DFT results

- Al2SSe2 (C2/m): PET-MAD-S 1.6 (machine-learned potential) volume 20.4 Å³/atom
- CaZn$_2$Al$_2$ (No. 139): r2SCAN volume 19.0 Å³/atom
- MoBr$_6$ (No. 148), at 2 GPa: rVV10 volume 26.8 Å³/atom
- IrBiS (No. 29): PET-OMAD-S (machine-learned potential) volume 19.3 Å³/atom
- Ti$_3$ZnAl$_2$ (No. 123): PBEsol volume 15.4 Å³/atom
- PdAl (No. 198), +1% biaxial strain in the (001) plane: MS1 volume 14.5 Å³/atom
- AlB$_3$P$_2$Sb$_2$ (No. 35), at 3 GPa: r2SCAN+SOC volume 16.6 Å³/atom
- MnRu3Sn8 (P422): MACE-MPA-0 (machine-learned potential) volume 20.1 Å³/atom
- PtNiGeSi (No. 26): r2SCAN volume 14.2 Å³/atom
- ordered Sr$_{0.5}$Ca$_{0.5}$AuP (No. 44): CAM-B3LYP volume 22.3 Å³/atom
- Al$_3$BN$_4$ (No. 160): MACE-MPA-0 (machine-learned potential) volume 9.5 Å³/atom
- Hf$_2$Zr$_2$CN$_3$ (No. 99): HSE06 volume 12.0 Å³/atom
- SnP (tin monophosphide) (No. 160): r2SCAN+rVV10 volume 26.6 Å³/atom
- K$_2$MgC$_2$O$_6$ (No. 166): PET-OMAD-S+D3(BJ) (machine-learned potential) volume 11.6 Å³/atom
- FeCu$_5$Pt$_2$ (No. 139): PBEsol (remark: not the ground state) volume 12.4 Å³/atom
- ordered ZrTiSi$_{0.25}$Ge$_{0.75}$ (No. 107): PET-MAD-S 1.6 (machine-learned potential) volume 18.2 Å³/atom
- NiAlP (No. 216): LDA volume 13.0 Å³/atom
- RuPtZnAl (F-43m): r2SCAN volume 13.6 Å³/atom
- stannite copper zinc silicon sulfide: HSE06 (remark: doubtful: the cell isn't fully relaxed) volume 18.3 Å³/atom [expt.: Cu2ZnSiS4 (Pmn21): volume = 18.26 Å³/atom (296 K, diffraction)]
- SrPbHf2O6 (Imm2), -2% uniaxial strain along [001]: MACE-MPA-0 (machine-learned potential) volume 14.0 Å³/atom
- CoNi$_2$MgC (No. 123): OFR2 volume 10.7 Å³/atom
- La$_2$AuSi (No. 47): r2SCAN+SOC volume 26.0 Å³/atom
- ZnSe (zinc selenide) (No. 225), +1% biaxial strain in the (001) plane: mBEEF volume 19.3 Å³/atom [expt.: unstrained ZnSe (F-43m): volume = 22.55 Å³/atom (diffraction)]
- Pd$_2$AuZn$_3$ (No. 123), at 10 GPa: LDA volume 13.1 Å³/atom
- TiSSe (No. 62): HSE06 volume 23.3 Å³/atom
- ordered Al$_{0.5}$Ga$_{0.5}$P$_{0.75}$As$_{0.25}$ (No. 42): GFN1-xTB (tight binding) volume 22.0 Å³/atom
- ordered Zr$_{0.75}$Ti$_{0.25}$O$_2$ (No. 215): rigid-ion Morse (force field) volume 11.1 Å³/atom
- NiCu3In2 (P-3m1), -1.2% biaxial strain in the (10-10) plane: PBEsol volume 14.1 Å³/atom
- CdZn$_2$In$_2$O$_6$ (No. 160): HSE06 volume 13.5 Å³/atom
- BaCaBeSb2 (Cmc21), at 1 GPa: r2SCAN volume 29.4 Å³/atom
- Mg$_3$Zn$_3$Se$_5$Te (No. 156): HSE06 volume 25.8 Å³/atom
- NiB (nickel monoboride) (No. 194): mBEEF volume 8.3 Å³/atom [expt.: NiB (Cmcm): volume = 8.02 Å³/atom (diffraction)]